DFT results

| Compound | Space group | System | Method | Remark | Result | measured |
|---|---|---|---|---|---|---|
| TiCo<sub>2</sub>B<sub>4</sub> (titanium cobalt boride) | Immm | - | r2SCAN meta-GGA | - | average volume per atom 8.0 Å3/atom | - |
| Hf<sub>3</sub>SSe<sub>3</sub>Te<sub>2</sub> | Cm | - | rev-vdW-DF2 | - | average of the 6 shortest interatomic distances from the Hf site 2.723 Å | - |
| C<sub>2</sub>Br<sub>3</sub>N | P2<sub>1</sub>/c | at 1.5 gigapascals | HSE06+D3(BJ) | doubtful | direction-averaged hole mass m<sub>h</sub> (harmonic mean) 2.148 m_0 | - |
| SnGeSeTe | Pm | - | r2SCAN+rVV10 | - | average volume per atom 28.0 Å3/atom | - |
| Ge<sub>5</sub>S<sub>7</sub> | C2/m | - | r2SCAN meta-GGA | doubtful | density of states within about 0.4 eV of the Fermi energy 0.164 states/eV per atom | - |
| In<sub>2</sub>S<sub>3</sub> (indium sulfide) | R-3c | under uniaxial strain of -0.75% in the [0001] direction | HSE06 hybrid DFT | - | average volume per atom 22.0 Å3/atom | unstrained In2S3 (R-3c): volume = 21.83 Å³/atom (diffraction) |
| KGaC2O6 | R-3 | - | r2SCAN meta-GGA | - | formation enthalpy -1.80 eV atom⁻¹ | - |
| La-Cu-Sn compound La<sub>3</sub>Cu<sub>2</sub>Sn<sub>4</sub> | C2/m | - | r2SCAN meta-GGA | - | D<sub>calc</sub> 7.028 g/cm3; mean distance to the closest neighbouring atom 2.779 Å; a-axis length 11.94 Å; b lattice parameter 4.576 Å; lattice constant c 9.005 Å; β (conventional cell) 101.9 degrees | - |
| AgGaS<sub>2</sub> (silver gallium sulfide) | P3m1 | - | PET-OMat-S (machine-learned potential) | - | formation enthalpy -0.37 eV atom⁻¹ | AgGaS2 (I-42d): formation enthalpy = -302.8 kJ/mol (298 K, EMF) |
| Ag<sub>2</sub>IrBr<sub>6</sub> (silver iridium bromide) | Fm-3m | - | HSE06 hybrid DFT | - | density of states within about 0.2 eV of the Fermi energy 0.664 states/eV per atom | - |
| CoTiRhSe<sub>4</sub> (cobalt titanium rhodium selenide) | Cm | - | BEEF-vdW | - | density of states within about 0.2 eV of the Fermi energy 0.236 states/eV per atom; spin polarization ratio near the Fermi energy -9.59 %; largest atomic spin magnetic moment 1.531 μB | - |
| NaFeF<sub>3</sub> (sodium iron fluoride) | Cmcm | under uniaxial strain of +1% in the [010] direction | SevenNet-0 (machine-learned potential) | doubtful: it relaxed to a cell whose proportions differ from the given one's by over 8% | average volume per atom 12.5 Å3/atom | unstrained NaFeF3 (Cmcm): volume = 11.95 Å³/atom (300 K, diffraction) |
| InSc<sub>3</sub>STe<sub>5</sub> | Cm | - | rVV10 | - | formation enthalpy -1.04 eV atom⁻¹ | - |
| RuCo<sub>3</sub>Si<sub>8</sub> (ruthenium cobalt silicide) | Cmmm | at 4 gigapascals | DFT (PBEsol) | - | theoretical E<sub>g</sub> 0.00 eV | - |
| Ti-Fe-Ir compound Ti<sub>5</sub>Fe<sub>4</sub>Ir | P4/mmm | - | r2SCAN+rVV10 | doubtful | total magnetic moment per atom 0.15 μB per atom | - |
| Sn2WMoTe8 | P3m1 | - | DFT-LDA | - | density of states within about 0.4 eV of the Fermi energy 0.390 states/eV per atom | - |
| NaLiV<sub>2</sub>Se<sub>3</sub>S | C2/m | -1.5% equibiaxial strain in (001) | DFT (PBEsol) | - | average volume per atom 16.4 Å3/atom | - |
| Fe-Au-In compound FeAu<sub>2</sub>In | Pmmm | - | DFT (PBEsol) | - | D<sub>calc</sub> 14.16 g/cm3; mean distance to the closest neighbouring atom 2.842 Å; a-axis length 3.989 Å; b lattice parameter 4.048 Å; lattice constant c 4.099 Å; average of the 12 shortest interatomic distances from the Fe site 2.861 Å | - |
| Ni-Pt compound NiPt | Pmma | at 6 gigapascals | r2SCAN meta-GGA | - | theoretical E<sub>g</sub> 0.00 eV | Pt0.5Ni0.5 (alloy, disordered fcc, Fm-3m) at ambient pressure: band gap = 0 eV (a metal, no gap) |
| La4IrO7 | C2/m | at 2 GPa | vdW-DF-cx | - | density of states within about 0.4 eV of the Fermi energy 0.249 states/eV per atom | - |
| MnSb<sub>4</sub>Se<sub>7</sub> | C2/m | magnetic moments in a 120° spiral | LDA+U | - | total magnetic moment per atom 0.00 μB per atom | - |
| VReS4 | Cm | at 4 GPa | rVV10 | - | theoretical E<sub>g</sub> 0.00 eV | - |
| TiV<sub>2</sub>CN<sub>2</sub> | I4/mmm | - | DFT-LDA | - | density of states within about 0.4 eV of the Fermi energy 0.634 states/eV per atom | - |
| KAg<sub>3</sub>CdC<sub>6</sub>N<sub>6</sub> | P312 | - | r2SCAN meta-GGA | doubtful: it relaxed to a cell whose proportions differ from the given one's by over 8% | theoretical E<sub>g</sub> 2.67 eV | - |
| TaCoNiPt | F-43m | - | PET-OMat-S (machine-learned potential) | without LO-TO splitting | maximum zone-center phonon frequency (no LO-TO splitting) 203 cm-1 | - |
| LaAu6Si2 | P4/mmm | +1.6% biaxial strain in the (001) plane, other dimensions held | CHGNet 0.3.0 (machine-learned potential) | - | E<sub>strained</sub> − E<sub>unstrained</sub> 5.875 meV atom⁻¹; average in-plane stress (σ<sub>xx</sub> + σ<sub>yy</sub>)/2 (tensile > 0) 2.875 GPa | - |
| Na8Mo2N4SO3 | P1 | at 5 GPa | DFT (PBEsol) | - | electron band mass 0.99 m_0 | - |
| WGe2 | I4/mmm | +2.4% biaxial strain in the (001) plane | optB88-vdW | - | theoretical E<sub>g</sub> 0.00 eV | - |
| InGeO<sub>3</sub> | P-31m | - | SevenNet-l3i5 (machine-learned potential) | - | C<sub>44</sub> 24.63 GPa; Poisson's ratio ν<sub>H</sub> in the Hill approximation 0.319; polycrystalline longitudinal elastic wave velocity v<sub>l</sub> 5.215 km s⁻¹; transverse acoustic velocity v<sub>T</sub> in polycrystalline form 2.688 km s⁻¹; Debye temperature derived from elastic moduli 361.8 K | - |
| CsTaBr<sub>6</sub> (cesium tantalum bromide) | C2/m | - | HSE06 hybrid DFT | - | mean distance between the Br site and its first-shell neighbors 2.513 Å | - |
| La-Pt compound LaPt | P6<sub>3</sub>/mmc | - | HSE06 hybrid DFT | - | density of states within about 0.2 eV of the Fermi energy 0.471 states/eV per atom; Fermi-surface average of v<sub>F</sub> 6.251 10⁵ m/s | - |
| C<sub>12</sub>H<sub>12</sub>O<sub>4</sub> | C2/m | at 4.5 gigapascals | HSE06+D3(BJ) | - | theoretical min. direct gap 5.769 eV | - |